Simulation summary

crystal, symmetry, system, theory, remark, result, measured
Hf3Cu, P4/mmm, "(110)-oriented surface, 6.6 Å slab", HSE, -, work function 3.89 eV, -
NiSn, P6/mmm, "(10-11) surface, 11.4 Å film", r²SCAN, -, mean distance to the nearest neighbour 2.521 Å; distance between the film's outermost nuclei 11.51 Å; shortest distance between two atoms 2.464 Å, -
hR6-CaSi2, -, "sodium on the calcium site, substitution level 1/8", r²SCAN, -, density of states within about 0.4 eV of the Fermi level 0.119 states/eV per atom, -
SrNiF4, -, "(010) film, about 7 Å thick (on the ordered crystal's own axes)", HSE12s, not the ground state, net moment 0.33 μB/atom, -
Hf4AuC2P, P-6m2, -, HSE, -, density of states within about 0.2 eV of the Fermi level 0.319 states/eV per atom, -
Co2Pt, Pnma, "(100)-oriented surface, 10.3 Å slab", r²SCAN, -, mean distance to the nearest neighbour 2.466 Å; distance between the film's outermost nuclei 9.115 Å; shortest distance between two atoms 2.385 Å, -
Nb5Ni, Cmmm, -, GGA-PBEsol, -, volume 16.3 Å³/atom, Nb5Ni (Fd-3m): volume 16.44 Å³/atom (diffraction)
Cr6PdRh, Pm-3, -, GGA-PBEsol, -, volume 12.1 Å³/atom, -
OsCl4, Cmmm, -, r²SCAN+D3(BJ), -, lattice constant a 7.961 Å; lattice constant b 8.300 Å; lattice constant c 3.586 Å, "a = 7.929, b = 8.326, c = 3.56 Å (experimental cell quoted from Inorg. Chem. 16, on the paper's own axes)"
BeCdSSe, P3m1, "neutral sulfur monovacancy, 36 atoms per supercell", r²SCAN50, -, calculated widest gap near the Fermi level 4.305 eV; calculated gap between filled and empty levels 4.305 eV, -
NbMo3S2Se6, P3m1, "neutral Mo vacancy (site 3 of 3), 36-atom cell, from the pure elements", r²SCAN+rVV10, -, defect formation energy 5.79 eV, -
CoCu2Al4, C2/m, "gold on the copper site, substitution level 1/10", HSE, -, density of states within about 0.4 eV of the Fermi level 0.313 states/eV per atom, -
Pd3AgTe, P21/m, -, OFR2, -, density of states within about 0.2 eV of the Fermi level 0.383 states/eV per atom, -
AuCoF6, -, "rhodium on the cobalt site in a sheet, substitution level 1/4", HSE, -, electron affinity 6.94 eV, -
Ba2TaS2Se2, I4/mmm, -, GGA-PBEsol, without LO-TO splitting, top optical phonon 389 cm-1, -
ScAu8Ag2, C2/m, "(100)-oriented surface, 21.4 Å slab", MVS, -, density of states within about 0.2 eV of the Fermi level 0.276 states/eV per atom, -
PdP2S6, C2, "sheet, 1 layer", HSE06+D3, -, mean distance to the nearest neighbour 2.061 Å; height between the outermost atoms 3.159 Å; lattice constant a 5.773 Å, -
BaMgAg, I4/mmm, "neutral magnesium monovacancy, vs. pure elements, 30 atoms/cell", HSE, doubtful: it includes the strain energy of another functional's geometry, defect formation energy 0.81 eV, -
ordered Hf0.5Zr0.5PdCuAl, P-4m2, "gallium on the aluminum site (site 1 of 2), substitution level 1/8", r²SCAN+SOC, -, density of states within about 0.4 eV of the Fermi level 0.387 states/eV per atom, -
double perovskite Ca2AlTaO6, -, "(010)-oriented surface, 10.8 Å slab", r²SCAN, -, ionization energy 6.13 eV, -
half-Heusler ZrIrAs, -, "(110)-oriented surface, 17.2 Å slab", HSE12s, doubtful: it includes the strain energy of another functional's geometry, surface energy 1.88 J/m2, -
ordered CuIn0.5Al0.5O2, Pmma, "neutral indium self-interstitial, 32 atoms per supercell", HSE, -, calculated widest gap near the Fermi level 0.566 eV; calculated gap between filled and empty levels 0.000 eV, -
PdSe, P42/mmc, -, AM05, -, density of states within about 0.4 eV of the Fermi level 0.522 states/eV per atom, -
Na2HgSnSe4, I-4, -, AM05, doubtful: it includes the strain energy of another functional's geometry, energy of formation -0.68 eV/atom, -
IrNi2, I4/mmm, "(001)-oriented surface, 10.3 Å slab", HSE, -, calculated band gap 0.00 eV, -
GdPd2Si2, Fmmm, -, r²SCAN, -, density of states within about 0.4 eV of the Fermi level 0.473 states/eV per atom; spin polarisation near the Fermi level -7.36 %; shear modulus (Hill average) 60.38 GPa; Young's modulus (Hill average) 158.2 GPa; largest spin moment on one atom 7.117 μB; Poisson's ratio (Hill average) 0.310, -
Y3Sc2InN6, P2/m, -, GW (G0W0@PBE), -, calculated widest gap near the Fermi level 1.153 eV; calculated gap between filled and empty levels 1.153 eV, -
Ti5Si3, P63/mcm, "tungsten on the titanium site (8-fold site), substitution level 1/20", r²SCAN, -, density of states within about 0.4 eV of the Fermi level 0.648 states/eV per atom, -
Sc2In2S, R-3m, -, optPBE-vdW, -, density of states within about 0.4 eV of the Fermi level 0.639 states/eV per atom, -
MgPd9Cu2, P4/mmm, "neutral palladium monovacancy (site 4 of 4), vs. pure elements, 48 atoms/cell", optPBE-vdW, doubtful: it includes the strain energy of another functional's geometry, defect formation energy 1.04 eV, -
HfTiMoCo, F-43m, "(110)-oriented surface, 4.4 Å slab", HSE, -, calculated band gap 0.00 eV, -
NaScTiSnO6, R3, -, optB88-vdW, doubtful: it includes the strain energy of another functional's geometry, energy of mixing from NaScTi2O6 and NaScSn2O6 in the R3 structure -0.612 meV/atom, -